Calculated properties

α-tin monoxide (P4/nmm, no. 129), +3.6% equibiaxial strain in (001)
functional: DFT (LDA)
computed band gap: 0.5 eV
measured: unstrained SnO (P4/nmm): band gap 0.7 eV (indirect, optical absorption)

orthorhombic Ti2PbBaO6 (Pmm2, no. 25), +1.6% equibiaxial strain in (010)
functional: DFT-PBEsol
computed band gap: 2.0 eV

MnPtTe2 (Imm2), +3.6% biaxial strain in the (001) plane, other dimensions held
functional: DFT-PBEsol
computed band gap: 0.0 eV

AuGaTe2 (P-3m1)
functional: DFT-r2SCAN
computed band gap: 0.0 eV

trigonal Al3PAs2 (P3m1, no. 156), in the unit cell of Ga3PAs2
functional: B3LYP
computed band gap: 2.8 eV

cubic NbVAg2O6 (Fm-3m, no. 225), in the unit cell of Na2VNbO6
functional: DFT (LDA)
computed band gap: 0.3 eV

tetragonal Tl2BrCl (P4/mmm, no. 123)
functional: GW (G0W0@LDA)
computed band gap: 2.8 eV

rhombohedral RuBiO3 (R3c, no. 161), +2.4% [0001] uniaxial strain, lateral dimensions fixed
functional: TPSS
computed band gap: 0.0 eV

trigonal B2NP (P3m1, no. 156)
functional: DFT-PBEsol
computed band gap: 0.3 eV

tetragonal AlSc4N5 (I4/mmm, no. 139), +2% uniaxial strain parallel to [100]
functional: PBE+rVV10L
computed band gap: 0.0 eV

tetragonal CdIn2Se4 (cadmium indium selenide) (I-42m, no. 121), at p = 1.5 GPa
functional: GLLB-SC
computed band gap: 1.6 eV
measured: CdIn2Se4 (α, P-42m) at ambient pressure: band gap 1.51 eV (300 K, indirect, absorption)

tetragonal GeSiO4 (P-421m, no. 113), +1% uniaxial strain parallel to [001]
functional: WC
computed band gap: 2.8 eV

alpha-potassium borohydride (F-43m, no. 216), -2% uniaxial strain parallel to [110]
functional: WC
computed band gap: 5.9 eV

trigonal BiMgKH6 (P3m1, no. 156)
functional: r2SCAN+D3(BJ)
computed band gap: 2.7 eV

orthorhombic GaIn3PSb3 (Pmm2, no. 25), +0.75% equibiaxial strain in (001)
functional: DFT-PBEsol
computed band gap: 0.0 eV

trigonal Hg2CdS3 (P3m1, no. 156)
functional: DFT-HSE06
computed band gap: 0.9 eV

InCuO (Pma2), at 2 GPa
functional: DFT-PBE
remark: doubtful: the gap is so narrow that the bands may be crossed or inverted
computed band gap: 0.1 eV

HgO (P3221)
functional: r2SCAN+rVV10
computed band gap: 1.4 eV
measured: HgO (Pnma): band gap 2.2 eV (at an unstated temperature)

tetragonal AgInSi2O6 (I-42m, no. 121)
functional: DFT-HSE06
computed band gap: 1.8 eV

CoNiSi2 (Pmn21), +1% biaxial strain in the (100) plane
functional: DFT-PBE
computed band gap: 0.0 eV

trigonal Al2Ga3InAs6 (P3m1, no. 156), +1% (11-20) biaxial strain, out-of-plane dimension fixed
functional: DFT (LDA)
remark: doubtful: the gap is so narrow that the bands may be crossed or inverted
computed band gap: 0.0 eV

monoclinic VYMg2O6 (Cc, no. 9), in the unit cell of Mg2InVO6
functional: DFT-PBE
computed band gap: 2.3 eV
measured: unstrained VYMg2O6 (double perovskite): optical gap 2.9 eV

hexagonal CdSe (cadmium selenide) (P63mc, no. 186)
functional: PBEsol+D3(BJ)
computed band gap: 0.7 eV
measured: CdSe (phase not stated): band gap 1.7 eV (n-type electrode)

cubic AlCu (Pm-3m, no. 221), in the unit cell of RhAl
functional: DFT (LDA)
computed band gap: 0.0 eV
measured: unstrained AlCu (body-centered orthorhombic): band gap 0 eV (metallic, no gap)